DFT results

PET-OMAD-S+D3(BJ) (machine-learned potential) run on C40H60N2O6 (P-1, no. 2), pressurized to 4 GPa finished: average volume per atom = 6 A^3/atom [experiment: C40H60N2O6 (P-1) at ambient pressure: volume = 8.25 Å³/atom (120 K, diffraction)]
BEEF-vdW run on W5Cu (P4/mmm) finished: E_f = 0.2 eV/atom
GGA-PBEsol run on CaCd2AsSb (P3m1, no. 156) (remark: without LO-TO splitting) finished: highest Γ-point phonon frequency = 173 cm⁻¹
BLYP run on Fe7Ga (I4/mmm, no. 139) finished: net spin moment = 1.9 μB per atom
r²SCAN run on LaFeSnN (P4/nmm), spins alternating (110) planes finished: mass density = 7.243 g/cm^3, average nearest-neighbor distance = 2.312 Å
PET-MAD-S 1.6+D3(BJ) (machine-learned potential) run on Hf4TiS5Se5 (P3m1, no. 156), +2% (0001) biaxial strain, out-of-plane dimension fixed finished: strain-induced change in total energy = 8.609 meV atom⁻¹, average in-plane stress (tensile positive) = 2.837 GPa
HSE run on MnFe (P6mm) finished: mean density of states in a window of roughly ±0.2 eV centred on E_F = 0.393 states/eV per atom, degree of spin polarisation around E_F = -40.72 %, largest on-site spin moment = 3.946 Bohr magnetons
GGA-PBEsol run on RbKZnTe (F-43m, no. 216), same cell size and shape as RbKHgTe finished: single-crystal elastic constant C44 = 11.69 GPa, isotropic Poisson ratio (VRH) = 0.253, polycrystalline longitudinal sound velocity = 2.671 km s⁻¹, shear sound speed (polycrystalline) = 1.536 km s⁻¹, elastic Debye temperature θ_D = 153.9 K
HSE run on Sr2PtIn3Ga4 (P-4m2, no. 115) finished: calculated E_gap = 0.0 eV
GGA-PBEsol run on Al5AgSeS7 (R3m, no. 160) finished: E_f = -1.0 eV/atom
HSE run on ScAgZn4 (P63mc) finished: calculated E_gap = 0.0 eV
GGA-PBEsol run on In3B2AsSb4 (Imm2, no. 44) finished: E_f = 0.3 eV/atom